First-principles data

[AM05] β-PtO2, -4.5% strain applied along the [001] axis: cell volume per atom = 11 Å³ per atom
[r2SCAN+D3(BJ)] hcp Au in P63/mmc, -0.5% uniaxial strain along [11-20]: DOS near E_F (about ±0.2 eV) = 0.276 states/eV per atom, average Fermi velocity = 14.01 10⁵ m/s
[rVV10] InGeS3 in P-31m (remark: without LO-TO splitting): highest-frequency Γ mode without LO–TO splitting = 335 cm-1
[DD-PBE0] HgZn2S3 in P63mc: computed direct gap E_g,dir = 1.784 eV
[AM05] orthorhombic SrPtGe3 in Fmm2, no. 42: DOS near E_F (about ±0.4 eV) = 0.318 states/eV per atom
[PBEsol] B1 CaTe, biaxially strained by -3.6% in the (001) plane: lowest optical phonon frequency at Γ (imaginary shown as negative) = 141.2 cm-1, lattice thermal conductivity at 300 K, averaged over x, y and z = 16.75 W m-1 K-1, in-plane (⊥ c) lattice thermal conductivity at 300 K = 19.94 W m-1 K-1, lattice contribution to the c-axis thermal conductivity at 300 K = 10.39 W m-1 K-1, isotopically pure lattice thermal conductivity κ_pure at 300 K, averaged over x, y and z = 17.64 W m-1 K-1
[Stillinger-Weber (force field)] Cd5HgSe4Te2 in P3m1, +4.5% uniaxial strain along [11-20], other dimensions held: strain energy = 14.73 meV atom⁻¹, uniaxial stress (tension positive) = 3.438 GPa
[PET-MAD-S 1.6 (machine-learned potential)] Ag2InAlSe4 in I-4: formation energy from the elements = -0.6 eV atom⁻¹
[PBEsol] monoclinic BeZn5S4Te2 in Cm, no. 8 (remark: without LO-TO splitting): highest-frequency Γ mode without LO–TO splitting = 481 cm-1
[HSE06] Cd4ZnS5 in I-4m2: density ρ = 4.615 g/cm3, average nearest-neighbor distance ⟨d_NN⟩ = 2.495 Å, lattice parameter along the a axis = 4.083 Å, unit-cell edge length c = 29.16 Å, average of the 4 shortest interatomic distances from the S site = 2.510 Å
[SevenNet-l3i5 (machine-learned potential)] triclinic Cs3KAg4O4 in P1, no. 1: lowest optical phonon frequency at Γ (imaginary shown as negative) = 23.66 cm-1
[rVV10] TiHfSSe3 in P3m1, at 1.5 GPa: computed electronic band gap = 0.0 eV
[PBEsol] tetragonal CuIn2AsSe2 in I-4m2, no. 119, biaxially strained by +3% in the (001) plane: cell volume per atom = 26 Å³ per atom
[PBEsol] SrPd2GeP in I4mm: lowest optical phonon frequency at Γ (imaginary shown as negative) = 68.72 cm-1, 300 K lattice-scattering resistivity in the basal plane = 40.87 μΩ-cm, c-axis ρ_e-ph at 300 K = 17.99 μΩ-cm, electron-phonon coupling constant λ = 0.534, mean free path of electrons at 300 K = 5.208 nm
[PET-MAD-S 1.6+D3(BJ) (machine-learned potential)] trigonal SrMg2F6 in P-31m, no. 162: lowest optical phonon frequency at Γ (imaginary shown as negative) = 111.3 cm-1
[TASK] orthorhombic FeCo in Amm2, no. 38: net magnetic moment μ = 2.2 μB per atom [lab value: Fe0.5Co0.5 (Pm-3m): saturation moment per atom = 2.42 μB (magnetization)]